Calculated properties

At the r2SCAN level, a neutral Ta vacancy (V_Ta) (next to 12 Co, 3 Ta and 1 W) in Co8WNbTa2 (P3m1) (36 atoms per supercell, pure elements as reference) shows an E_f of 2.59 eV. At the HSE06+D3(BJ) level, a two-dimensional crystal of Pt4S2Se3Te3 (Cm) (layer count 1) (remark: doubtful: this k-mesh is coarse for a metal) shows an E_vac − E_CBM of 3.97 eV. According to vdW-DF-C09, a (010)-oriented slab of GaIrYLa (approximately 10 Å thick, indexed in the ordered unit cell, with In on the outermost Ga sites) has a DOS within ~0.2 eV of E_F of 0.806 states/eV per atom. At the AM05 level, InTi3 (110) (Fm-3m) (film thickness 4.6 Å) shows a calculated band gap E_g of 0.00 eV. At the rev-vdW-DF2 level, Ca replacing La (Ca_La) (9-fold site) in Pt2La2Ge3 (P21/m) (1 of 8 replaced) (remark: doubtful: it includes the strain energy of another functional's geometry) shows a ΔE_sub of 0.85 eV. At the LDA level, Pt replacing Pd (Pt_Pd) (10-fold site) in Pd2Co2Ti3As4 (Pm) (1 of 6 replaced) (remark: doubtful: it includes the strain energy of another functional's geometry) shows a ΔE_sub of 0.14 eV. At the TM level, a two-dimensional crystal of Sb2SSeTe (C2/m) (thickness of 2 layers) shows an E_vac − E_CBM of 4.65 eV. At the HISS level, VOF3 (P21/c) shows a calculated band gap E_g of 6.37 eV. At the r2SCAN level, HgMnC4N4S4 (P1) shows an a-axis length of 4.427 Å, a b lattice parameter of 8.322 Å and a c lattice constant of 8.322 Å. At the HSE06 level, the (100) surface of BeHgZn3Te5 (Imm2) (6.4 Å film) shows an E_vac − E_VBM of 5.40 eV. According to optPBE-vdW, RhGdSi (110) (Pnma) (film thickness 7.3 Å) has an electron work function of 3.74 eV. According to r2SCAN, a neutral Mg vacancy (V_Mg) (site 1 of 4) in CuMg7O8 (P4/mmm) (32 atoms per supercell, pure elements as reference) (remark: doubtful: a missing or small moment may come from starting with too little spin, or none) has an E_f of 5.79 eV. At the PET-OMat-S (machine-learned potential) level, Ni replacing As (Ni_As) in Fe2SrNAs (Cmcm) (1 of 6 replaced) shows a ΔE_sub of 2.15 eV. At the PBEsol level, a neutral Al vacancy (V_Al) (next to 4 P) in Al3InP2As2 (P-4m2) (32-atom supercell) (remark: doubtful) shows a total magnetic moment per cell of 0.182 Bohr magnetons and a maximum site-projected spin moment of 0.025 Bohr magnetons. At the r2SCAN level, TaHfC2 (P4/nmm) shows an a-axis length of 3.217 Å, a c lattice constant of 9.076 Å, a crystal density of 13.56 g/cc, an average nearest-neighbor distance ⟨d_NN⟩ of 2.229 Å and a min. internuclear distance of 2.204 Å. Measurements on Ta0.5Hf0.5C (alloy, rock salt, Fm-3m) find a density of 13.6 g/cm³ (X-ray diffraction). According to HSE06, a neutral Mo vacancy (13-fold site) in Hf5Mo5Ge6 (P321) (32-atom cell) has a DOS within ~0.4 eV of E_F of 0.439 states/eV per atom. According to r2SCAN, a neutral Ti-on-Pt antisite in Ti2PtSi2 (P4/mbm) (30-atom cell) has a DOS within ~0.4 eV of E_F of 0.585 states/eV per atom. According to HSE06, Se replacing N (Se_N) in AgCNS (Pnnm) (12.5% Se doping) has a calculated widest DOS gap near the Fermi level E_F of 1.943 eV, a calculated energy of the lowest unoccupied state relative to the highest occupied state of 1.943 eV, a total magnetic moment per cell of 1 Bohr magnetons and a maximum site-projected spin moment of 0.373 Bohr magnetons. In the lab, AgCNS (C2/c) shows a band gap of 3.4 eV (powder, nanostructure, diffuse reflectance). At the HSE06 level, Cu replacing Zn (Cu_Zn) in Sn2ZnBa (C2/c) (1 of 8 replaced) shows a DOS within ~0.4 eV of E_F of 0.248 states/eV per atom. According to GAM, PdRuAs (110) (F-43m) (film thickness 6.1 Å) (remark: doubtful: it includes the strain energy of another functional's geometry) has a specific surface energy of 0.96 J/m². At the vdW-DF2 level, Al4AuPt3Y2 (P-4m2) shows a DOS within ~0.4 eV of E_F of 0.588 states/eV per atom. According to PBEsol, HgK2Cs2Sb2 (R-3m) has a bulk modulus of 12 GPa. At the r2SCAN+SOC level, Hf substituting for Ba in BaLaTi2O6 (P4/mmm) (1 in 4) shows a DOS within ~0.4 eV of E_F of 0.384 states/eV per atom. According to GAM, Au2Pt (11-20) (P-3m1) (film thickness 4.3 Å) has an electron work function of 4.90 eV. According to HSE06, a neutral Ca vacancy (V_Ca) (site 2 of 2) in InCa3N3 (Cmcm) (28 atoms per supercell, pure elements as reference) (remark: doubtful: it includes the strain energy of another functional's geometry) has an E_f of 6.40 eV. At the HSE06 level, SrAs2O6 (10-11) (P63/mcm) (film thickness 7.9 Å) shows an E_vac − E_CBM of 3.17 eV. At the LDA level, Nb3S (Pm-3n) shows a DOS within ~0.4 eV of E_F of 0.572 states/eV per atom. At the PBEsol level, Sc replacing Hf (Sc_Hf) in Cu3TiHf (P4/nmm) (1 of 8 replaced) shows a DOS within ~0.4 eV of E_F of 0.502 states/eV per atom. According to HSEsol, SnGeBi4Te8 (P2/m) has an electron effective mass m* of 0.13 m_e. At the PBEsol+DMFT level, 2H-barium nickel trioxide shows a long-time d-shell moment in the paramagnet (maximum over sites) of 0.000 Bohr magnetons and a highest instantaneous on-site magnetic moment of the d electrons of 1.181 Bohr magnetons. According to OFR2, Ir8FeMnTa6 (Immm) has a net spin moment of 0.22 μB per atom. According to HSE06, the (11-20) surface of Ti3TaGa2C2 (P3m1) (7.6 Å film) has a calculated band gap E_g of 0.00 eV.